Crystal  Space group  System  Method  Remark  Result  experiment
Al$_3$Co$_2$  P$\bar{3}$m1  -  HISS  -  density of states within about 0.2 eV of the Fermi level 0.521 states/eV per atom; shear modulus (Hill average) 84.43 GPa; Young's modulus (Hill average) 216.3 GPa; elastic constant C11 280.1 GPa; elastic constant C12 115.0 GPa; elastic constant C13 93.24 GPa  -
beta-TeO$_3$  -  -1.5% biaxial strain in the (11-20) plane  MACE-MPA-0 (machine-learned potential)  -  volume 11.9 Å³/atom  unstrained TeO3 (R-3c): volume 11.27 Å³/atom (diffraction)
InNaSe$_2$  P$\bar{3}$m1  -  DFT (r2SCAN)  -  mean lattice thermal conductivity at 300 K 2.028 W/(m K); lattice thermal conductivity across the c axis at 300 K 2.402 W/(m K); lattice thermal conductivity along the c axis at 300 K 1.280 W/(m K); mean lattice thermal conductivity at 300 K with a single isotope of each element 2.039 W/(m K)  -
CuMoZr$_2$  P4/mmm  -  DFT (PBEsol)  -  volume 17.5 Å³/atom  -
CrTi$_4$  I4/m  -  OFR2  -  density of states within about 0.2 eV of the Fermi level 1.361 states/eV per atom  -
SnTi$_2$N  P6$_3$/mmc  -  DFT (PBEsol)  without LO-TO splitting  top optical phonon 595 cm-1  -
BiAs$_2$PS$_6$  Pm  -  r2SCAN+D3(BJ)  -  volume 22.5 Å³/atom  -
MoCoN$_2$  P6$_3$mc  -  PET-OMat-S (machine-learned potential)  -  elastic constant C44 53.95 GPa; Poisson's ratio (Hill average) 0.288; longitudinal speed of sound in a polycrystal 6.750 km/s; transverse speed of sound in a polycrystal 3.683 km/s; elastic Debye temperature 563.9 K  -
Ti$_3$C  Immm  -  DFT (PBEsol)  -  volume 14.2 Å³/atom  -
stannite-type SnCdCu$_2$Te$_4$  -  -  HISS  -  volume 30.1 Å³/atom  -
CoB  P-6m2  on the lattice of RuB  PBEsol+SOC  -  density of states within about 0.2 eV of the Fermi level 0.731 states/eV per atom; mean Fermi velocity 2.410 10⁵ m/s; largest spin moment on one atom 0.354 μB  -
HfTa2TiN2  Pm  -  hybrid DFT (HSE06)  -  energy of formation -1.20 eV/atom  -